Calculated properties

Within DFT-LDA, Ti in Im-3m is found to have a V/N of 15.9 Å^3/atom. Measurements on Ti (Im-3m) find a volume of 17.68 Å³/atom (298 K, diffraction). Within PET-MAD-S 1.6 (machine-learned potential), Ag3F8H4Li in R-3m, #166 (at 6 GPa) is found to have a V/N of 11.2 Å^3/atom.